Task: estimate the HSE06 result for ZnGe4O9 (space group C2).
Answer: volume 11.5 Å³/atom

Q: What does N12 give for BaO$_{4}$Zn$_{3}$ (space group #65)?
A: The volume is 15.4 Å³/atom.

Task: estimate the LDA result for Al$_{6}$Ga$_{2}$Mn (space group #189) (remark: doubtful).
Answer: density of states within about 0.2 eV of the Fermi level 0.322 states/eV per atom

Q: What does GFN1-xTB (tight binding) give for AlRh$_{7}$ (space group #225)?
A: The lowest optical phonon at the zone centre (negative if imaginary) is 108.7 cm⁻¹.

Q: What does r²SCAN-L give for InPt$_{4}$Sr (space group #216)?
A: The energy of formation is -0.66 eV/atom.

Q: What does r2SCAN give for CuMgRhZn (space group #47)?
A: The density of states within about 0.2 eV of the Fermi level is 0.263 states/eV per atom, the mean Fermi velocity is 7.007 10⁵ m/s, the Drude plasma energy (mean over directions) is 5.627 eV and the resistivity times mean free path, ρλ (mean over directions) is 12.73 10⁻¹⁶ Ω m².

Task: estimate the HSE06+D3(BJ) result for ordered SnS$_{1.75}$Se$_{0.25}$ (space group #8).
Answer: calculated smallest direct gap 1.827 eV

Q: What does PBEsol give for Ba$_{2}$Br$_{2}$FH (space group #115)?
A: The elastic Debye temperature is 217.8 K.

Q: What does OFR2 give for GeRh$_{2}$ (space group #189) (same cell size and shape as Pd$_{2}$Ge)?
A: The density of states within about 0.2 eV of the Fermi level is 1.158 states/eV per atom.

Task: estimate the PBEsol result for CsLi2Cl2I (space group P21/m).
Answer: static permittivity 6.8

Task: estimate the SevenNet-0 (machine-learned potential) result for Al$_{3}$Bi$_{3}$Cd$_{2}$Se$_{3}$Zn (space group #8).
Answer: energy of formation -0.30 eV/atom

Task: estimate the r²SCAN50 result for Cl$_{4}$Cs$_{2}$Yb (space group #139) ((001) biaxial strain, ε = -0.75%).
Answer: volume 35.9 Å³/atom

Q: What does PBEsol on HSE06 bands + SOC give for TiSi2C3 (space group P3m1) (-1% uniaxial strain along [0001])?
A: The hole mobility at 300 K (mean over directions) is 105.2 cm²/(V s), the hole mobility at 300 K (along the stress) is 58.98 cm²/(V s) and the hole mobility at 300 K (across the stress, on average) is 128.3 cm²/(V s).

Task: estimate the r2SCAN result for IrNbZr$_{2}$ (space group #40) (same cell size and shape as Ta$_{2}$NbIr).
Answer: mean distance to the nearest neighbour 2.631 Å and mean distance from the Zr site to its 14 nearest neighbours 2.990 Å

Q: What does r2SCAN give for BaGa$_{2}$In$_{2}$ (space group #139) (+3.6% biaxial strain in (110), no Poisson relaxation)?
A: The lowest optical phonon at the zone centre (negative if imaginary) is 41.64 cm⁻¹.

Q: What does r2SCAN give for C$_{2}$CsInS$_{6}$ (space group #148)?
A: The lowest optical phonon at the zone centre (negative if imaginary) is 26.65 cm⁻¹, the mean electronic relative permittivity is 4.872 and the long-wavelength refractive index (mean over directions) is 2.207.

Task: estimate the PBEsol+U result for Eu2FeH6 (space group Fm-3m) (+1% biaxial strain in the (001) plane).
Answer: largest spin moment on one atom 6.839 μB, energy relative to the unstrained cell 0.889 meV/atom and mean in-plane stress, positive in tension 1.316 GPa

Task: estimate the MACE-MPA-0 (machine-learned potential) result for Pb3Ge2HgTe6 (space group C2/m).
Answer: shear modulus (Hill average) 16.04 GPa, Young's modulus (Hill average) 42.15 GPa, Poisson's ratio (Hill average) 0.314, longitudinal speed of sound in a polycrystal 2.787 km/s, transverse speed of sound in a polycrystal 1.453 km/s and elastic Debye temperature 153.2 K

Q: What does r²SCAN+SOC give for C49 hafnium disilicide?
A: The volume is 16.2 Å³/atom.
In experiments on HfSi2 (Cmcm), the volume is 16.23 Å³/atom (diffraction).

Task: estimate the MACE-MPA-0 (machine-learned potential) result for Hf2SnPbO8 (space group C2) (remark: doubtful).
Answer: energy of formation -2.48 eV/atom

Task: estimate the GFN1-xTB (tight binding) result for ordered InP$_{0.5}$As$_{0.5}$ (space group #11).
Answer: shear modulus (Hill average) 15.29 GPa, Young's modulus (Hill average) 38.25 GPa, Poisson's ratio (Hill average) 0.251, Vickers hardness (empirical estimate) 2.309 GPa, longitudinal speed of sound in a polycrystal 3.039 km/s and transverse speed of sound in a polycrystal 1.752 km/s

Q: What does HISS give for Mo$_{3}$Nb$_{2}$Ti (space group #123)?
A: The calculated band gap is 0.00 eV.

Q: What does PBEsol give for ordered Si$_{0.5}$Ge$_{0.125}$Sn$_{0.375}$ (space group #25) (under an applied pressure of 1 GPa)?
A: The lowest optical phonon at the zone centre (negative if imaginary) is 57.42 cm⁻¹.

Task: estimate the DSH result for barium zirconium sulfide (BaZrS$_{3}$) (space group #65).
Answer: calculated band gap 1.62 eV
Experiment gives BaZrS3 (Pnma) a band gap of 1.88 eV (powder, diffuse reflectance).

Task: estimate the r²SCAN+SOC result for Zr2VMo3N6 (space group P312).
Answer: energy of formation -0.93 eV/atom

Task: estimate the r2SCAN result for Hf$_{2}$N$_{2}$S (space group #164) (ε_[0001] = +2.25%, uniaxial).
Answer: energy relative to the unstrained cell 5.226 meV/atom and uniaxial stress, positive in tension 5.397 GPa

Q: What does LDA give for vanadium ditelluride (VTe$_{2}$) (space group #187) (+2% biaxial strain in (0001), no Poisson relaxation)?
A: The largest spin moment on one atom is 1.120 μB.

Q: What does HSE06+D3(BJ) give for S$_{2}$Se$_{4}$SnZr$_{2}$ (space group #5) (same cell size and shape as SnPt$_{2}$S$_{2}$Se$_{4}$)?
A: The calculated band gap is 0.00 eV.

Task: estimate the rev-vdW-DF2 result for SnPtS2Te2 (space group P3m1) (remark: without LO-TO splitting).
Answer: top optical phonon 267 cm-1

Q: What does LDA+SOC give for STeW (space group #164) (+2.4% biaxial strain in (0001), no Poisson relaxation) (remark: doubtful: the gap is so narrow that the bands may be crossed or inverted)?
A: The calculated band gap is 0.12 eV.

Q: What does PET-MAD-S 1.6 (machine-learned potential) give for C$_{2}$Ge$_{2}$Hf$_{5}$Sn (space group #160)?
A: The lowest optical phonon at the zone centre (negative if imaginary) is -47.46 cm⁻¹.

Task: estimate the PET-OMat-S (machine-learned potential) result for CdRuPdIn (space group F-43m).
Answer: shear modulus (Hill average) 52.15 GPa, Young's modulus (Hill average) 138.7 GPa, elastic constant C11 173.1 GPa, elastic constant C12 116.8 GPa, elastic constant C44 78.79 GPa and Poisson's ratio (Hill average) 0.330